Crystal & Symmetry & Case & Method & Result & measured \\
\hline
Al$_3$Nb$_3$N$_8$ & R$\bar{3}$m & - & PET-OMAD-S (machine-learned potential) & shear modulus (Hill average) 76.43 GPa; Young's modulus (Hill average) 205.1 GPa; elastic constant C11 335.6 GPa; elastic constant C12 220.4 GPa; elastic constant C13 91.54 GPa; elastic constant C33 461.9 GPa & - \\
CSi$_3$ & P$\bar{4}$m2 & - & DFT (PBE) & shear modulus (Hill average) 74.81 GPa; Young's modulus (Hill average) 186.3 GPa; elastic constant C11 177.1 GPa; elastic constant C12 90.34 GPa; elastic constant C13 83.62 GPa; elastic constant C33 235.5 GPa & - \\
MgSnBi2 & R3m & - & PET-MAD-S 1.6 (machine-learned potential) & shear modulus (Hill average) 9.55 GPa; Young's modulus (Hill average) 25.82 GPa; elastic constant C11 54.50 GPa; elastic constant C12 31.35 GPa; elastic constant C13 17.78 GPa; elastic constant C33 33.18 GPa & - \\
tritin tetranitride (Sn$_3$N$_4$) & I$\bar{4}$3d & - & DFT (PBEsol) & shear modulus (Hill average) 40.10 GPa; Young's modulus (Hill average) 102.4 GPa; energy relative to the P31c structure 4.06 meV/atom; Poisson's ratio (Hill average) 0.277; Vickers hardness (empirical estimate) 6.055 GPa & Sn3N4 (Fd-3m): Vickers hardness = 11 GPa (load 1 N); Sn3N4 (γ, spinel, Fd-3m): shear modulus = 64 GPa (nanoindentation) \\
beta-PtAl & - & - & PET-OMat-S (machine-learned potential) & shear modulus (Hill average) 31.22 GPa; Young's modulus (Hill average) 88.60 GPa; energy relative to the P213 structure 112.0 meV/atom; Poisson's ratio (Hill average) 0.419 & - \\
Mg$_6$Se$_5$Te & R3 & - & PET-OMAD-S (machine-learned potential) & shear modulus (Hill average) 12.03 GPa; Young's modulus (Hill average) 32.97 GPa; elastic constant C11 60.12 GPa; elastic constant C12 37.61 GPa; elastic constant C13 31.24 GPa; elastic constant C33 61.54 GPa & - \\
SrMg2Bi2 & P-3m1 & on the lattice of CaMg2Bi2 & DFT (PBEsol) & shear modulus (Hill average) 26.30 GPa; Young's modulus (Hill average) 66.50 GPa; elastic constant C11 83.65 GPa; elastic constant C12 30.73 GPa; elastic constant C13 31.02 GPa & - \\
rhombohedral Bi2Se3 & R-3m & - & PET-OMat-S+D3(BJ) (machine-learned potential) & shear modulus (Hill average) 19.47 GPa; Young's modulus (Hill average) 49.98 GPa; elastic constant C11 77.44 GPa; elastic constant C12 24.49 GPa; elastic constant C13 25.61 GPa; elastic constant C33 48.51 GPa & Bi2Se3 (R-3m): Young's modulus = 110.2 GPa (Se-deficient, Bi-rich, c-axis-oriented film on InP(111), nanoindentation) \\
cubic SrTiO3 & Pm-3m & - & rigid-ion Morse (force field) & shear modulus (Hill average) 96.33 GPa; Young's modulus (Hill average) 242.8 GPa; elastic constant C11 255.1 GPa; elastic constant C12 125.9 GPa; elastic constant C44 125.9 GPa & shear modulus = 115 GPa, Young's modulus = 267 GPa, C11 = 319 GPa (cubic perovskite, 298 K), C12 = 105 GPa (cubic), C44 = 124 GPa (single crystal) \\
ordered Nb$_{0.75}$Ta$_{0.25}$Co$_3$ & P4/mmm & - & PET-OMat-S (machine-learned potential) & shear modulus (Hill average) 111.5 GPa; Young's modulus (Hill average) 283.3 GPa; elastic constant C11 299.1 GPa; elastic constant C12 158.8 GPa; elastic constant C13 159.4 GPa; elastic constant C33 299.3 GPa & - \\
potassium bromide (KBr) & Fm$\bar{3}$m & with the lattice vectors of KI & r2SCAN meta-GGA & shear modulus (Hill average) 4.84 GPa; Young's modulus (Hill average) 10.71 GPa; elastic constant C11 9.66 GPa; elastic constant C12 1.95 GPa; elastic constant C44 5.64 GPa & unstrained KBr (cubic, Fm-3m): Young's modulus = 26.9 GPa (single crystal); unstrained KBr (rock salt, Fm-3m): shear modulus = 7.9 GPa (single crystal, 300 K, Hill average of single-crystal constants, ultrasonic pulse) \\
MnCrGe$_2$ & Fm$\bar{3}$m & - & MACE-MPA-0 (machine-learned potential) & shear modulus (Hill average) 4.45 GPa; Young's modulus (Hill average) 13.00 GPa; elastic constant C11 64.95 GPa; elastic constant C12 49.19 GPa; elastic constant C44 2.98 GPa; Poisson's ratio (Hill average) 0.460 & - \\
Hg2Mg4SeSTe4 & C2, #5 & - & PET-OMat-S (machine-learned potential) & shear modulus (Hill average) 13.51 GPa; Young's modulus (Hill average) 36.20 GPa; Poisson's ratio (Hill average) 0.340; longitudinal speed of sound in a polycrystal 3.394 km/s; transverse speed of sound in a polycrystal 1.673 km/s; elastic Debye temperature 175.9 K & - \\
K$_2$TaBiO$_6$ & Fm$\bar{3}$m & - & r2SCAN meta-GGA & shear modulus (Hill average) 108.5 GPa; Young's modulus (Hill average) 265.7 GPa; elastic constant C11 363.1 GPa; elastic constant C12 59.54 GPa; elastic constant C44 86.45 GPa & - \\
Li$_2$TaPO$_6$ & R3 & - & PET-OMat-S (machine-learned potential) & shear modulus (Hill average) 133.1 GPa; Young's modulus (Hill average) 317.9 GPa; elastic constant C11 326.3 GPa; elastic constant C12 48.67 GPa; elastic constant C13 118.5 GPa; elastic constant C33 350.5 GPa & - \\
ordered HgSe$_{0.5}$S$_{0.5}$ & P$\bar{4}$m2 & with the lattice vectors of Cd$_2$SeS & PET-MAD-S 1.6+D3(BJ) (machine-learned potential) & shear modulus (Hill average) 10.08 GPa; Young's modulus (Hill average) 28.67 GPa; elastic constant C11 80.80 GPa; elastic constant C12 45.69 GPa; elastic constant C13 57.93 GPa; elastic constant C33 66.95 GPa & - \\
W2S3Se & P3m1 & - & PBE+D3(BJ) & shear modulus (Hill average) 48.72 GPa; Young's modulus (Hill average) 116.6 GPa; elastic constant C11 240.3 GPa; elastic constant C12 48.44 GPa; elastic constant C13 11.48 GPa & - \\
ordered AlP$_{0.75}$As$_{0.25}$ & Cm & - & PET-OMat-S (machine-learned potential) & shear modulus (Hill average) 44.57 GPa; Young's modulus (Hill average) 112.5 GPa; Poisson's ratio (Hill average) 0.263; Vickers hardness (empirical estimate) 6.730 GPa; longitudinal speed of sound in a polycrystal 7.212 km/s; transverse speed of sound in a polycrystal 4.092 km/s & - \\
ordered RuNiGe$_{0.5}$Si$_{0.5}$ & P$\bar{6}$m2 & - & PET-OMat-S (machine-learned potential) & shear modulus (Hill average) 81.35 GPa; Young's modulus (Hill average) 217.3 GPa; elastic constant C11 340.8 GPa; elastic constant C12 209.5 GPa; elastic constant C13 144.7 GPa; elastic constant C33 313.8 GPa & - \\
Mg$_2$Co$_3$O$_5$ & Imm2 & - & rigid-ion Morse (force field) & shear modulus (Hill average) 31.69 GPa; Young's modulus (Hill average) 87.36 GPa; Poisson's ratio (Hill average) 0.378; longitudinal speed of sound in a polycrystal 6.204 km/s; transverse speed of sound in a polycrystal 2.745 km/s; elastic Debye temperature 402.2 K & - \\
In$_2$BPAs$_2$ & I$\bar{4}$m2 & - & PET-OMat-S+D3(BJ) (machine-learned potential) & shear modulus (Hill average) 32.90 GPa; Young's modulus (Hill average) 85.75 GPa; elastic constant C11 117.6 GPa; elastic constant C12 37.17 GPa; elastic constant C13 56.06 GPa; elastic constant C33 123.2 GPa & - \\
SnC & R-3m & - & PET-OMat-S (machine-learned potential) & shear modulus (Hill average) 60.19 GPa; Young's modulus (Hill average) 149.7 GPa; elastic constant C11 206.4 GPa; elastic constant C12 56.00 GPa; elastic constant C13 28.17 GPa; elastic constant C33 238.2 GPa & - \\
PbFe2ZrO6 & R3 & - & CHGNet 0.3.0 (machine-learned potential) & shear modulus (Hill average) 33.59 GPa; Young's modulus (Hill average) 91.36 GPa; elastic constant C11 184.7 GPa; elastic constant C12 111.2 GPa; elastic constant C13 72.69 GPa; elastic constant C33 129.1 GPa & - \\
orthorhombic stannous sulfide & Pnma & - & r2SCAN+rVV10 & shear modulus (Hill average) 21.69 GPa; Young's modulus (Hill average) 53.25 GPa & shear modulus = 23.11 GPa (polycrystal, 97% dense, ultrasonic speeds), Young's modulus = 39.6 GPa (ultrasonic pulse echo) \\
BaSrOSe & P4/mmm & - & DFT (PBE) & shear modulus (Hill average) 30.53 GPa; Young's modulus (Hill average) 75.43 GPa; elastic constant C11 98.32 GPa; elastic constant C12 37.43 GPa; elastic constant C13 18.80 GPa & - \\
Hf3ZrC4 & Pm-3m & on the lattice of Hf3TaC4 & MACE-MPA-0 (machine-learned potential) & shear modulus (Hill average) 220.4 GPa; Young's modulus (Hill average) 539.5 GPa; elastic constant C11 651.5 GPa; elastic constant C12 163.1 GPa; elastic constant C44 205.8 GPa; Poisson's ratio (Hill average) 0.224 & - \\
NiAg$_3$ & P4/mmm & - & EAM (force field) & shear modulus (Hill average) 36.08 GPa; Young's modulus (Hill average) 97.64 GPa; Poisson's ratio (Hill average) 0.353; longitudinal speed of sound in a polycrystal 3.988 km/s; transverse speed of sound in a polycrystal 1.900 km/s; elastic Debye temperature 253.1 K & - \\
zinc-blende Si$_{0.5}$Ge$_{0.5}$ & - & - & GFN1-xTB (tight binding) & shear modulus (Hill average) 39.22 GPa; Young's modulus (Hill average) 100.5 GPa; elastic constant C11 114.5 GPa; elastic constant C12 57.29 GPa; elastic constant C44 48.45 GPa & - \\
CdHgZnSe$_3$ & C222 & - & Stillinger-Weber (force field) & shear modulus (Hill average) 25.13 GPa; Young's modulus (Hill average) 65.67 GPa; highest zone-centre vibration of the computed cell 306.5 cm⁻¹; energy relative to the Imm2 order 0.286 meV/atom; Poisson's ratio (Hill average) 0.307; longitudinal speed of sound in a polycrystal 3.716 km/s & - \\
Y$_4$Bi$_2$NbSbS$_{14}$ & C2/m & - & SevenNet-0 (machine-learned potential) & shear modulus (Hill average) 20.16 GPa; Young's modulus (Hill average) 54.74 GPa & - \\
MoPdSi & F$\bar{4}$3m & - & MACE-MPA-0 (machine-learned potential) & shear modulus (Hill average) 46.19 GPa; Young's modulus (Hill average) 127.7 GPa; elastic constant C11 238.4 GPa; elastic constant C12 152.6 GPa; elastic constant C44 48.53 GPa; Poisson's ratio (Hill average) 0.383 & - \\
LuPtIn$_2$ & P4/mmm & - & PET-OMat-S (machine-learned potential) & shear modulus (Hill average) 29.49 GPa; Young's modulus (Hill average) 79.45 GPa; elastic constant C11 118.5 GPa; elastic constant C12 96.98 GPa; elastic constant C13 58.59 GPa; elastic constant C33 120.3 GPa & - \\